Crystal	Symmetry	Functional	Volume [Å³ per atom]	observed
tetragonal Mo1 Nb8	I4/mmm	PET-MAD-S 1.6 (machine-learned potential)	18.0	-
monoclinic Hf1 Nb1 S8 Zr2	C2/m	DFT (LDA)	20.0	-
monoclinic Pb5 S3 Sn1 Te3	Cm	DFT-PBEsol	29.3	-
tetragonal ordered InAs₀.₂₅Sb₀.₇₅	I4̄2m	DFT-PBEsol	33.0	-
monoclinic Ag1 Au1 Co1 Y8	Cm	DFT-r2SCAN	26.6	-
Sr2CaLaTe4	P2/m	DFT-PBEsol	33.7	-
zincblende BeO	-	SevenNet-0 (machine-learned potential)	7.0	BeO (P63mc): volume = 6.90 Å³/atom (diffraction)
Ge3Si3C2	Pm	GFN1-xTB (tight binding)	18.0	-
monoclinic Ac1 Bi2 Li2 Rb1	C2/m	DFT-r2SCAN	33.8	-
orthorhombic TbCoO₃	-	PET-OMat-S (machine-learned potential)	10.6	volume = 10.42 Å³/atom (diffraction)
orthorhombic ordered K₂Na₀.₇₅Li₀.₂₅P	Imm2	DFT-r2SCAN	29.6	-
hexagonal Co1 Nb1 P1	P6̄2m	DFT-PBEsol	12.5	-